WMoCo6 (space group P-6m2), +2% uniaxial strain along [11-20], other dimensions held by vdW-DF2 → D(E) averaged from about 0.2 eV below to about 0.2 eV above E_F 0.710 states/eV per atom, spin polarization P close to the Fermi level -17.98 %, max. atomic spin moment m_s 0.389 μ_B
Zr₃HfS₈ (space group P4̄2m, no. 111) by PBEsol (remark: doubtful: it includes the strain energy of another functional's geometry) → ΔH_f -1.4 eV/atom
TiKS₂ (space group R3̄m, no. 166) by LDA (VWN) → magnetic moment 0.1 μB/atom
HfTi₂CN₂ (space group P3m1, no. 156) by AM05 → D(E) averaged from about 0.2 eV below to about 0.2 eV above E_F 0.361 states/eV per atom
cubic K2SiF6 (space group Fm-3m) by r2SCAN (remark: without LO-TO splitting) → maximum zone-center phonon frequency (no LO-TO splitting) 733 cm^-1 [measured: highest zone-centre phonon = 740 cm⁻¹ (powder, infrared absorption in Nujol mull)]
2H-aluminum nitride by r2SCAN+D3(BJ)-ATM → low-frequency dielectric constant 8 [measured: static permittivity = 8.5 (wurtzite, 300 K)]
VHf2TaO8 (space group P2/m) by LDA (remark: doubtful) → D(E) averaged from about 0.4 eV below to about 0.4 eV above E_F 0.350 states/eV per atom, spin polarization P close to the Fermi level 78.43 %
Au₄Ge₃Si₃ (space group P6̄m2, no. 187) by PBE → D(E) averaged from about 0.2 eV below to about 0.2 eV above E_F 0.425 states/eV per atom
6H-silicon carbide, initially P63mc, polymorph 2 by PBEsol → calculated E_g (direct) 3.016 eV [measured: SiC (3C, F-43m): smallest direct gap = 6.0 eV (298 K)]
tantalum pentoxide (space group Pmmn, no. 59), uniaxial [010] strain of -2.25%, laterally clamped by PBE → electron effective mass m* 0.49 mₑ
B2 RuSc (space group Pm3̄m, no. 221), ε_biax = +1.5% in the (001) plane, all other strains zero by PBE → mean distance to the closest neighbouring atom 2.811 Å, shortest Ru–neighbor distance in the first coordination shell 2.811 Å, d_max from Ru to its first coordination shell 2.811 Å
Sn₂OF₂ (space group C2/m, no. 12), (100)-plane biaxial strain: -0.8% by rev-vdW-DF2 (remark: doubtful: the cell may not be fully relaxed) → mean atomic volume 18 Å3/atom [measured: unstrained Sn2OF2 (C2/m): volume = 18.87 Å³/atom (diffraction)]
CuPt-ordered GaInP₂, +1% [0001] uniaxial strain by HSE06@PBE → calculated VBM–CBM gap 1.4 eV [measured: unstrained Ga0.5In0.5P (CuPt-ordered, R3m): band gap = 1.85 eV (298 K, ordered alloy, smallest gap observed)]
Al₃Ga₄As₇ (space group Cm, no. 8), (100)-plane biaxial strain: +2.4% by LDA → mean atomic volume 23 Å3/atom
C15 Ni₂La, (001)-plane biaxial strain: -4.5% by WC → D(E) averaged from about 0.2 eV below to about 0.2 eV above E_F 0.568 states/eV per atom
ZnCd₃Te₂Se₂ (space group Cmm2, no. 35) by GLLB-SC → calculated VBM–CBM gap 1.4 eV
GaIn₆Te₆Se (space group R3m, no. 160), (0001)-plane biaxial strain: +2% by PBEsol → lattice parameter a 4.375 Å, cell length c 71.80 Å, ρ 6.709 g/cm3, mean distance to the closest neighbouring atom 3.026 Å, shortest Se–neighbor distance in the first coordination shell 2.883 Å, d_max from Se to its first coordination shell 2.906 Å
PbInSi (space group P6₃/mmc, no. 194), P = 1.5 GPa by SCAN → D(E) averaged from about 0.2 eV below to about 0.2 eV above E_F 0.401 states/eV per atom
hexagonal GaInO₃, keeping the LuGaO₃ lattice by HSE06 → calculated VBM–CBM gap 3.1 eV [measured: unstrained GaInO3 (β-Ga2O3 type, C2/m): band gap = 3.3 eV (approximate)]
cubic sodium thioantimonate by LDA (remark: doubtful: it includes the strain energy of another functional's geometry) → ΔH_f -0.9 eV/atom
Cr2OSeI2 (space group Pmm2), on the lattice of Cr2OSI2 by rev-vdW-DF2 → magnetic moment 1.0 μB/atom
cadmium sulfide (space group P6₃mc, no. 186) by PBEsol → mean atomic volume 25 Å3/atom [measured: CdS (F-43m): volume = 24.81 Å³/atom (diffraction)]
layered lithium cobalt oxide, ε_biax = +3% in the (0001) plane, all other strains zero by HSE06 → calculated E_g (direct) 4.223 eV
GeBi3InSe7 (space group P3m1) by rVV10 → ΔH_f -0.4 eV/atom